Simulation summary

| compound | space group | method | result | measured |
|---|---|---|---|---|
| LiAlVO3 | C2 | DFT (r2SCAN) | energy of formation -2.6 eV/atom | - |
| As2Te12Cl4 | No. 5 | hybrid DFT (HSE06) | calculated band gap 1.2 eV | - |
| TlNi2S2 | I4/mmm | DFT (r2SCAN) | density 6.99 g/cm³; energy above competing phases 58 meV/atom; cohesive energy 3.85 eV/atom; states at Fermi level 0.75 per eV per atom | - |
| K2PdClF3 | No. 1 | DFT (r2SCAN) | net moment 0.0 μB/atom | - |
| Al2SiO2N2 | No. 6 | DFT (r2SCAN) | calculated band gap 3.4 eV | Al2SiO2N2 (beta-sialon, P63/m): band gap = 5.0 eV (ceramic) |
| LiMn2Ge | No. 123 | DFT (r2SCAN) | largest atomic moment 3.87 μB; magnetisation 0.00 T; size of the spin polarisation at Fermi level 0.0 %; lead of parallel spins over the best other order -129.2 meV per magnetic atom | - |
| LiAsSe2 | No. 14 | DFT (r2SCAN) | density 3.61 g/cm³; energy above competing phases 54 meV/atom; cohesive energy 2.96 eV/atom | - |
| BaMg2BeSe4 | No. 40 | HSEsol | net moment 0.0 μB/atom | - |